Computed values

r2SCAN meta-GGA run on melilite-type Be₂Y₂GeO₇ finished: volume per atom = 10.9 Å³ per atom [lab value: volume 10.94 Å³/atom (diffraction)]